First-principles data

- MoCl₃ [#59]: DFT-PBE largest local moment 1.51 Bohr magnetons, saturation magnetization 0.00 T, magnetic energy difference ΔE = E_other − EFM (lowest-energy other order) -66 meV per magnetic atom
- CrLiNaO₃ [#9]: r2SCAN+U (remark: the magnetic order is undecided) largest local moment 1.59 Bohr magnetons, saturation magnetization 0.34 T, magnetic energy difference ΔE = E_other − EFM (lowest-energy other order) -0.2 meV per magnetic atom
- BaCu2F7 [Imma]: DFT-r2SCAN largest local moment 0.95 Bohr magnetons, saturation magnetization 0.00 T, Fermi-level spin polarization magnitude 64 %, magnetic energy difference ΔE = E_other − EFM (lowest-energy other order) -34.7 meV per magnetic atom
- Fe₄BiSr₃O₁₂ [#25]: r2SCAN+U (remark: the magnetic order is undecided) largest local moment 3.61 Bohr magnetons, saturation magnetization 0.85 T, Fermi-level spin polarization magnitude 100 %, magnetic energy difference ΔE = E_other − EFM (lowest-energy other order) 2 meV per magnetic atom
- FeMnBi₂O₆ [#7]: r2SCAN+U largest local moment 3.85 Bohr magnetons, saturation magnetization 0.00 T, magnetic energy difference ΔE = E_other − EFM (lowest-energy other order) -96 meV per magnetic atom
- Li3Ni2FeO6 [C2/m]: DFT-r2SCAN (remark: the magnetic order is undecided) largest local moment 3.83 Bohr magnetons, saturation magnetization 0.00 T, Fermi-level spin polarization magnitude 0.0 %, magnetic energy difference ΔE = E_other − EFM (lowest-energy other order) -1 meV per magnetic atom
- InAgNa₂F₇ [#74]: DFT-r2SCAN largest local moment 0.48 Bohr magnetons, saturation magnetization 0.00 T, magnetic energy difference ΔE = E_other − EFM (lowest-energy other order) -82 meV per magnetic atom
- Mn5O8 [C2/m]: DFT-r2SCAN (remark: the magnetic order is undecided) largest local moment 3.97 Bohr magnetons; vs experimental value: ordered moment = 2.4 μB (for Mn, 9 K, neutron powder diffraction)